compound & space group & system & theory & remark & result & measured \\
\hline
FeRhPt$_{4}$ & Amm2, #38 & - & DFT (PBEsol) & - & enthalpy of formation -0.06 eV per atom & - \\
CsRbBi$_{3}$ & Fmmm, #69 & - & HSE06 hybrid DFT & - & density of electronic states g(E) within roughly 0.2 eV on either side of the Fermi level 0.123 states/eV per atom & - \\
SrMnSn$_{3}$ & Pm$\bar{3}$m, #221 & - & r2SCAN meta-GGA & not the ground state & volumetric mass density 5.956 g/cm3; mean nearest-neighbour distance 2.805 Å; a 5.180 Å; mean bond length between the Sn site and its 2 nearest neighbours 2.590 Å & - \\
δ-GaSe & P63mc & - & PBE0 & - & calculated lowest direct bandgap 2.507 eV & GaSe (P63mc): band gap 3.0 eV (film, 2 layers, 77 K, scanning tunnelling spectroscopy) \\
TiWCo$_{5}$Pt & Pmm2, #25 & - & HSEsol & - & calculated band gap 0.00 eV & - \\
GaSe$_{2}$ & P1, #1 & - & M08-HX & - & calculated lowest direct bandgap 4.014 eV & - \\
K$_{2}$AgAuO$_{2}$ & C2/m, #12 & - & r²SCAN+D3(BJ) & doubtful & hole eff. mass (directional harmonic avg.) 0.700 m_e & - \\
TiMnTe$_{4}$ & C2/m, #12 & -0.8% equibiaxial strain in (100) & rev-vdW-DF2 & - & cell volume per atom 25.8 Å³/atom & - \\
Ti2PtAl3 & P63/mmc & +3% biaxial strain in the (0001) plane & MS-B86bl & doubtful & total magnetic moment per atom 0.45 μ_B/atom & - \\
Gd2CN2O2 & P-3m1 & - & HSE06 hybrid DFT & - & maximum local spin moment 6.845 Bohr magnetons & - \\
Mn2MoS2Se4 & P3m1 & - & r2SCAN meta-GGA & doubtful: it includes the strain energy of another functional's geometry & enthalpy of formation -0.63 eV per atom & - \\
β-USi$_{2}$ & - & +2% equibiaxial strain in (10$\bar{1}$0) & r2SCAN meta-GGA & - & density of electronic states g(E) within roughly 0.2 eV on either side of the Fermi level 0.825 states/eV per atom; avg. Fermi velocity v$_{F}$ 3.260 10⁵ m/s; DOS spin polarization near E$_{F}$ 31.24 %; maximum local spin moment 2.189 Bohr magnetons; strain energy -12.47 meV atom⁻¹; average in-plane stress (σ$_{xx}$ + σ$_{yy}$)/2 (tensile > 0) 2.121 GPa & - \\
Ba$_{3}$Mo$_{2}$O$_{9}$ & R$\bar{3}$m, #166 & - & r2SCAN meta-GGA & - & Voigt–Reuss–Hill shear modulus 57.54 GPa; Hill Young's modulus E$_{H}$ 145.8 GPa; C$_{11}$ 210.7 GPa; C$_{12}$ 69.53 GPa; C$_{13}$ 56.21 GPa & - \\
CaAg6Ge2 & P4/mmm & - & r²SCAN+SOC & - & density of electronic states g(E) within roughly 0.2 eV on either side of the Fermi level 0.248 states/eV per atom & - \\
Ir$_{5}$Co & Amm2, #38 & ↑↓↑↓ spin order & BLYP & - & density of electronic states g(E) within roughly 0.4 eV on either side of the Fermi level 1.459 states/eV per atom; maximum local spin moment 1.501 Bohr magnetons & - \\
TaCu & Cmcm, #63 & - & DFT-LDA & doubtful: it includes the strain energy of another functional's geometry & enthalpy of formation 0.10 eV per atom & - \\
Y$_{3}$InN$_{2}$ & P6$_{3}$/mmc, #194 & at 4 gigapascals & DFT (PBEsol) & - & density of electronic states g(E) within roughly 0.4 eV on either side of the Fermi level 0.412 states/eV per atom & - \\
Ti4N5 & I4/m & - & LAK & - & density of electronic states g(E) within roughly 0.2 eV on either side of the Fermi level 0.229 states/eV per atom & - \\
Mg$_{4}$CdHgZn$_{2}$Se$_{8}$ & Pm, #6 & - & HSE12 & - & calculated lowest direct bandgap 2.154 eV & - \\
FePdNi$_{2}$N & P4/mmm, #123 & - & MACE-MPA-0 (machine-learned potential) & without LO-TO splitting & maximum zone-center phonon frequency (no LO-TO splitting) 474 cm⁻¹ & - \\
MnFePtCo & Imm2 & -1.2% uniaxial strain along [100] & r2SCAN meta-GGA & - & total magnetic moment per atom 0.00 μ_B/atom & - \\
Pb$_{7}$SnS$_{6}$Se$_{2}$ & P2/m, #10 & -1.5% equibiaxial strain in (100) & HSE06 hybrid DFT & - & maximum first-shell Pb–neighbour separation r$_{max}$ 3.039 Å; (100) out-of-plane strain 1.085 % & - \\
CuAgPO$_{3}$ & Pc, #7 & - & DFT (PBEsol) & doubtful & hole eff. mass (directional harmonic avg.) 1.862 m_e & - \\
LuFeNO & P4/mmm & spins up-down-up-down & r2SCAN meta-GGA & - & total magnetic moment per atom 0.00 μ_B/atom & - \\